{"compound": "TaRuCoNi", "space_group": "Pmmm, orthorhombic", "method": "MACE-MPA-0 (machine-learned potential)", "lowest optical phonon frequency at Γ (imaginary shown as negative) [1/cm]": 107.8}
{"compound": "CeIr₃", "space_group": "R3̄m, rhombohedral", "method": "r2SCAN", "lattice constant a [Å]": 5.296, "c-axis lattice parameter [Å]": 26.44, "crystallographic density Dx [g/cm^3]": 16.68, "average nearest-neighbour interatomic distance [Å]": 2.749, "minimum distance from Ir to its nearest neighbors [Å]": 2.641, "longest Ir–neighbour distance in the first coordination sphere [Å]": 3.428, "measured": "a = 5.295, c = 26.219 Å (rhombohedral PuNi3 type, hexagonal setting, diffraction)"}
{"compound": "YTa7O19", "space_group": "P-6c2", "system": "+1.5% biaxial strain in the (0001) plane", "method": "PBEsol", "remark": "without LO-TO splitting", "highest phonon wavenumber at q = 0 (without LO–TO splitting) [1/cm]": 971}
{"compound": "Ga₂TaSbO₈", "space_group": "Cmmm, orthorhombic", "system": "at 12 GPa", "method": "r2SCAN", "computed VBM–CBM gap [eV]": 2.47}
{"compound": "V₆RuPd", "space_group": "Pm3̄, cubic", "method": "r²SCAN+rVV10", "DOS within ~0.2 eV of EF [states/eV per atom]": 0.765}
{"compound": "SrZnOTe", "space_group": "P63mc", "method": "PBEsol", "computed Eg (direct) [eV]": 1.886}
{"compound": "C₇H₁₀O₅", "space_group": "P1, triclinic", "system": "at 1 GPa", "method": "rVV10", "remark": "without LO-TO splitting", "highest phonon wavenumber at q = 0 (without LO–TO splitting) [1/cm]": 3092}
{"compound": "Na₂BaNb₂O₇", "space_group": "I4/mmm, tetragonal", "method": "GW (G₀W₀@HSE06)", "computed Eg (direct) [eV]": 3.754}
{"compound": "BaIrIn₂", "space_group": "Cmcm, orthorhombic", "method": "HSE06", "DOS within ~0.2 eV of EF [states/eV per atom]": 0.422}
{"compound": "Mn₂CoSi", "space_group": "F4̄3m, cubic", "system": "in the Mn₂CoZn lattice", "method": "M06-SX", "remark": "doubtful: the cells may be in different spin or electronic states, so their differences needn't come from the stated change", "magnetization M [μ_B/atom]": 0.54}
{"compound": "MoRu2", "space_group": "C2/m", "system": "+3% uniaxial strain along [100], other dimensions held", "method": "r2SCAN", "DOS within ~0.2 eV of EF [states/eV per atom]": 0.811, "elastic strain energy [meV/atom]": 19.04, "tension-positive uniaxial stress [GPa]": 13.73}
{"compound": "FePd₃Ni₄", "space_group": "I4/mmm, tetragonal", "method": "HSE06", "computed VBM–CBM gap [eV]": 0.00}
{"compound": "LaNiO6Br", "space_group": "P312", "system": "spins up-up-down", "method": "PBEsol", "average nearest-neighbour interatomic distance [Å]": 1.916}
{"compound": "B2PAs", "space_group": "R3m", "system": "+2.4% biaxial strain in the (10-10) plane, other dimensions held", "method": "PBEsol", "lowest optical phonon frequency at Γ (imaginary shown as negative) [1/cm]": 178.7, "mean clamped-ion dielectric constant": 9.755, "long-wavelength index of refraction (isotropic average)": 3.123}
{"compound": "Cu8SnGe", "space_group": "P422", "system": "-0.5% uniaxial strain along [110]", "method": "PET-OMat-S (machine-learned potential)", "mean atomic volume [Å³/atom]": 14.5}
{"compound": "GaAl4As5", "space_group": "I-4m2", "method": "SCAN", "enthalpy of formation [eV/atom]": -0.56}
{"compound": "VCrFe₄", "space_group": "F4̄3m, cubic", "method": "r2SCAN", "remark": "doubtful", "C44 [GPa]": 98.82, "largest atomic spin magnetic moment [Bohr magnetons]": 3.164, "polycrystalline Poisson's ratio ν (Hill average)": 0.233, "longitudinal wave velocity of the polycrystalline aggregate [km/s]": 6.236, "transverse sound velocity vt of the polycrystalline aggregate [km/s]": 3.681, "ΘD (elastic) [K]": 517.4}
{"compound": "W2Mo2CrN5", "space_group": "P3m1", "system": "+0.75% uniaxial strain along [0001]", "method": "TPSS", "DOS within ~0.2 eV of EF [states/eV per atom]": 0.677}
{"compound": "Ru₃CuAl₂", "space_group": "P3m1, trigonal", "method": "PBEsol", "mean atomic volume [Å³/atom]": 13.4}
{"compound": "Nb2AsP", "space_group": "Cm", "method": "r2SCAN", "lattice constant a [Å]": 12.11, "cell length b [Å]": 3.401, "c-axis lattice parameter [Å]": 10.17, "crystallographic density Dx [g/cm^3]": 7.235, "average nearest-neighbour interatomic distance [Å]": 2.561, "lattice parameter β (conventional cell) [deg]": 106.3}
{"compound": "Ag₂O₃", "space_group": "Fdd2, orthorhombic", "system": "+2% equibiaxial strain in (100), other strain components zero", "method": "HSE06", "computed VBM–CBM gap [eV]": 1.69}
{"compound": "Al3NiRh", "space_group": "P3m1", "method": "PET-OMat-S (machine-learned potential)", "mean atomic volume [Å³/atom]": 14.8}
{"compound": "Y₅Te₇", "space_group": "C2/m, monoclinic", "method": "r2SCAN", "crystallographic density Dx [g/cm^3]": 5.726, "average nearest-neighbour interatomic distance [Å]": 3.052, "lattice constant a [Å]": 14.33, "cell length b [Å]": 4.240, "c-axis lattice parameter [Å]": 13.17, "lattice parameter β (conventional cell) [deg]": 104.2}
{"compound": "C5H4Br2OS2", "space_group": "C2/c", "method": "LDA", "remark": "doubtful: it includes the strain energy of another functional's geometry", "enthalpy of formation [eV/atom]": -0.24}
{"compound": "C₂F₄", "space_group": "P2₁/c, monoclinic", "method": "HSE06+D3", "minimum distance from C to its nearest neighbors [Å]": 1.317, "longest C–neighbour distance in the first coordination sphere [Å]": 1.318}
{"compound": "CsCl-type MgLa", "method": "LDA", "enthalpy of formation [eV/atom]": -0.08, "measured": "formation enthalpy = -24.3 kJ/mol (298 K)"}
{"compound": "Co₂Cu₃NiAl₆", "space_group": "Pm, monoclinic", "system": "under uniaxial strain of +4.5% in the [001] direction", "method": "PBEsol", "DOS within ~0.4 eV of EF [states/eV per atom]": 0.386, "elastic strain energy [meV/atom]": 14.73, "tension-positive uniaxial stress [GPa]": 8.840}
{"compound": "Ru4Ir5", "space_group": "I4/mmm", "method": "r2SCAN", "C33 [GPa]": 613.6, "C44 [GPa]": 290.8, "polycrystalline Poisson's ratio ν (Hill average)": 0.224, "longitudinal wave velocity of the polycrystalline aggregate [km/s]": 6.153, "transverse sound velocity vt of the polycrystalline aggregate [km/s]": 3.668, "ΘD (elastic) [K]": 502.9}
{"compound": "Tl₂NaSmCl₆", "space_group": "Fm3̄m, cubic", "method": "SCAN+rVV10", "mean atomic volume [Å³/atom]": 29.1}
{"compound": "FeCoNi₄", "space_group": "P2₁/m, monoclinic", "method": "r2SCAN", "lattice constant a [Å]": 4.307, "cell length b [Å]": 4.933, "c-axis lattice parameter [Å]": 6.073, "crystallographic density Dx [g/cm^3]": 8.995, "average nearest-neighbour interatomic distance [Å]": 2.449, "lattice parameter β (conventional cell) [deg]": 90.19}
{"compound": "Cu₃Nb₂S₈", "space_group": "P3̄m1, trigonal", "system": "in the Pd₃Nb₂S₈ lattice", "method": "rVV10", "magnetization M [μ_B/atom]": 0.15}
{"compound": "Fe5Co2Pd", "space_group": "I-4m2", "system": "+0.5% biaxial strain in the (001) plane", "method": "EAM (force field)", "elastic strain energy [meV/atom]": 0.318, "average in-plane normal stress (+ tensile, − compressive) [GPa]": 0.849}